Simulation summary

We ran r²SCAN on Al1 Co1 H2 Th1(11-24) surface (No. 194) and found that its surface formation energy is 1.39 J/m^2. When Ag1 As1 Cs1 Pa1 Se2 (No. 63) is calculated with r²SCAN, the theoretical smallest direct gap is 0.82 eV. When La2O2Te (I4/mmm) is calculated with r²SCAN, the area-weighted mean surface energy from the Wulff construction is 0.72 J/m^2, the degree of flatness of the equilibrium particle shape is 1.35, the elongation of the Wulff shape is 1, the ECS sphericity is 0.90 and the formation energy of a 5-nanometer particle is -3.167 eV/atom. We ran r2SCAN+D4 on HoTe₃ (holmium tritelluride) (No. 164) and found that its average volume per atom is 33.9 Å³/atom. Measurements on HoTe3 (Cmcm) find a volume of 29.07 Å³/atom (300 K, diffraction). We ran r2SCAN+rVV10 on Cu6 Ge1 Pt3 (No. 65) and found that its net magnetization is 0.00 Bohr magnetons per atom. We ran r²SCAN on Hg2SiSe4 (I-4) and found that its E_form is -0.38 eV/atom. When Li1 Na1 S4 Sn1 Zn1 (No. 82) is calculated with r2SCAN+rVV10, the compression modulus is 45 GPa. When P1 Ra2 (No. 122) is calculated with r2SCAN+D4, the elastic shear modulus is 6 GPa and the Young's modulus of elasticity is 17 GPa. We ran r²SCAN on Eu1 La2 O2 (No. 139) and found that its E_form is -2.42 eV/atom. When Mg1 Ni2 O4(012) surface (No. 51) is calculated with PET-MAD, the non-dissociative CH₄ adsorption energy for structures optimised and evaluated with a machine-learning interatomic potential is -0.20 eV. We ran r²SCAN on Ag1 Te1 (No. 216) and found that its net magnetization is 0.00 Bohr magnetons per atom. We ran r2SCAN+rVV10 on Ba2 Cu2 La1 Si2 (No. 166) and found that its compression modulus is 30 GPa. When Be₂C (diberyllium carbide) (No. 225) is calculated with r²SCAN, the volumetric mass density is 2.47 g/cc, the energy relative to competing phases is -289 meV per atom and the E_coh per atom is 5.36 eV/atom. As measured, it has a density of 2.44 g/cm³ (X-ray) and a cohesive energy of 5.12 eV per atom (cubic, atomization energy from thermochemical data at 298 K). When Cd10 Cu4 Ga5 Li1 S20 (No. 82) is calculated with r²SCAN, the net magnetization is 0.00 Bohr magnetons per atom. We ran r2SCAN+U+rVV10 on Tl22Cu8ScMoBr48 (P-1) (remark: the magnetic order is undecided) and found that its net magnetization is 0.04 Bohr magnetons per atom. We ran r²SCAN on AlPO₄ (aluminum orthophosphate) (No. 168) and found that its E_form is -2.84 eV/atom. Experimentally, AlPO4 (P3221) has a formation enthalpy of -1734 kJ/mol (298.15 K, HF solution calorimetry of Juza et al.). When Al1 Ba1 La1 O4 (No. 19) is calculated with r²SCAN, the elastic shear modulus is 56 GPa and the Young's modulus of elasticity is 144 GPa. When PbFe₇(SO₄)₈(OH)₇·H₂O (No. 1) (elements: metals) is calculated with r2SCAN+U+rVV10, the lowest energy change on exchanging the positions of two dissimilar atoms is 0.05 eV. When Ni2 P1 Si1 Sr2(100) surface (No. 36) (NSP calculation) is calculated with r²SCAN, the vacuum work function is 1.39 eV. We ran r2SCAN+rVV10 on In31 Nb1 Se32(0001) surface (No. 160) and found that its surface formation energy is 0.13 J/m^2. We ran r²SCAN on Ge1 Si2 Sn1 (No. 122) and found that its E_form is 0.10 eV/atom. When O25 Re2 Si4 V4 (No. 2) is calculated with HSE06, the theoretical E_g is 5.08 eV. When O8 Sn5 (No. 14) is calculated with r2SCAN+rVV10, the volumetric mass density is 6.50 g/cc, the energy relative to competing phases is 13 meV per atom and the E_coh per atom is 4.88 eV/atom. When K1 S6 Sc5 (No. 164) is calculated with r²SCAN, the compression modulus is 82 GPa.